Computed values

r2SCAN run on S2 Se2 Sn1 Zr1 (Cm, no. 8), -1.5% (010) biaxial strain finished: longest Sn–neighbour distance in the first coordination sphere = 2.712 Å, ε_zz (z normal to the (010) plane) = 0.927 %
PBEsol run on alpha-cristobalite germanium oxide finished: volume per atom = 15 A^3/atom; vs expt.: GeO2 (P42/mnm): volume 9.26 Å³/atom (diffraction)